First-principles data

When Y2Rh2In (Immm) is calculated with SevenNet-l3i5 (machine-learned potential), the volume per atom is 21.6 Å³ per atom.

We ran HSE06 hybrid DFT on Ba₂PdTe (#74) and found that its volume per atom is 39.9 Å³ per atom.

We ran HSE06 hybrid DFT on dicopper tin trisulfide (Cu₂SnS₃) (#44) and found that its volume per atom is 20.3 Å³ per atom. Measurements on Cu2SnS3 (Cc) find a volume of 20.06 Å³/atom (293 K, diffraction).

When ZnSiO3 (Amm2) is calculated with r2SCAN meta-GGA, the volume per atom is 13.0 Å³ per atom. Experimentally, ZnSiO3 (C2/c) has a volume of 11.05 Å³/atom (diffraction).

We ran r2SCAN+D4 on Mg2SeTe (I-42d) and found that its volume per atom is 29.5 Å³ per atom.

We ran r2SCAN meta-GGA on AlIn₂PdPt₂Zr₃ (#38) and found that its volume per atom is 18.9 Å³ per atom.

We ran GGA-PBEsol on InGa6P2N2Sb3 (Cm) and found that its volume per atom is 20.6 Å³ per atom.

We ran SevenNet-l3i5 (machine-learned potential) on BiCu₃Se₄ (#31) and found that its volume per atom is 23.9 Å³ per atom.

When HfIn₆Zr₅ (#71) is calculated with r2SCAN meta-GGA, the volume per atom is 21.8 Å³ per atom.

When TaCrP (P-62m) is calculated with GGA-PBEsol, the volume per atom is 13.0 Å³ per atom.

We ran PET-MAD-S 1.6 (machine-learned potential) on Hf₅Mo₆Ti₃ (#6) and found that its volume per atom is 17.5 Å³ per atom.

When TiIr2 (Fd-3m) is calculated with r2SCAN meta-GGA, the volume per atom is 15.8 Å³ per atom.

We ran GGA-PBEsol on In₂Pd₄Ti₃ (#164) and found that its volume per atom is 16.1 Å³ per atom.

When Ti2SSe2Te (Pm) is calculated with rev-vdW-DF2, the volume per atom is 22.4 Å³ per atom.

We ran GGA-PBEsol on LuNb₂ScSi₂ (#99) and found that its volume per atom is 18.6 Å³ per atom.

When Sc2NbZn (P4/mmm) is calculated with r2SCAN meta-GGA, the volume per atom is 19.5 Å³ per atom.

When cadmium pyrotantalate (Cd₂Ta₂O₇) (#12) is calculated with SevenNet-l3i5 (machine-learned potential), the volume per atom is 16.1 Å³ per atom. In experiments on Cd2Ta2O7 (Fd-3m), the volume is 12.71 Å³/atom (diffraction).

When zircon-type scandium orthovanadate (#141) is calculated with MACE-MPA-0 (machine-learned potential), the volume per atom is 12.3 Å³ per atom. Experimentally, ScVO4 (I41/amd) has a volume of 11.79 Å³/atom (296 K, diffraction).

When Co₆Ni₅ (#12) is calculated with EAM (force field), the volume per atom is 11.0 Å³ per atom.

We ran r2SCAN meta-GGA on AsPdY (#62) and found that its volume per atom is 19.2 Å³ per atom.

We ran SevenNet-l3i5+D3(BJ) (machine-learned potential) on Ba₂Nb₂O₈Sr (#166) and found that its volume per atom is 17.2 Å³ per atom.

When potassium nitrite (KNO₂) (#14) is calculated with SevenNet-l3i5 (machine-learned potential), the volume per atom is 19.1 Å³ per atom. As measured, KNO2 (Cm) has a volume of 18.41 Å³/atom (diffraction).

When pyrite-type tin(IV) oxide is calculated with r2SCAN meta-GGA, the volume per atom is 11.1 Å³ per atom. Experimentally, SnO2 (P42/mnm) has a volume of 11.92 Å³/atom (diffraction).

We ran PET-OMAD-S (machine-learned potential) on CdHgTe₃Zn (#156) and found that its volume per atom is 32.2 Å³ per atom.